Calculated properties

With TPSS, we obtain for rubidium iodide in P6₃/mmc (at 1 GPa, starting from the wurtzite structure) a theoretical energy band gap of 4.27 eV. Measurements on RbI (rocksalt, Fm-3m) at ambient pressure find a band gap of 6.1 eV.

With PBE0, we obtain for tetragonal rutile tin(IV) oxide ((001)-plane biaxial strain: -3%) a theoretical energy band gap of 3.40 eV. In the lab, unstrained SnO2 (P42/mnm) shows a band gap of 3.6 eV (bulk).

Calculations on VFeCoGe in F-43m (-1.5% strain applied along the [111] axis) with LAK (remark: doubtful) yield a theoretical energy band gap of 0.00 eV.

Calculations on Al₃SbAs₂ in P3m1 with PBE0 yield a theoretical energy band gap of 2.01 eV.

Calculations on InAlO₃ in C2/m with HSE06@PBE yield a theoretical energy band gap of 4.27 eV.

Calculations on PbCdTe₂ in Cm with LDA yield a theoretical energy band gap of 0.74 eV.

Calculations on tetragonal lithium indate ((001)-plane biaxial strain: +1.5%) with HSE06@PBE yield a theoretical energy band gap of 3.34 eV. Experimentally, unstrained LiInO2 (tetragonal, I41/amd) has a band gap of 4.0 eV (powder, UV-vis diffuse reflectance).

Calculations on HfCoGe₂Si₂ in R3m with r²SCAN yield a theoretical energy band gap of 0.00 eV.